Calculated properties

Ba2N2F in C2/c, under biaxial strain of +1% in the (001) plane
functional: DFT-PBEsol
lowest optical phonon at the zone centre (negative if imaginary): 62.38 cm⁻¹

V2O5 in P-1
functional: rev-vdW-DF2
volume: 13.1 Å³ per atom
lab value: V2O5 (Pmmn): volume 12.80 Å³/atom (292 K, diffraction)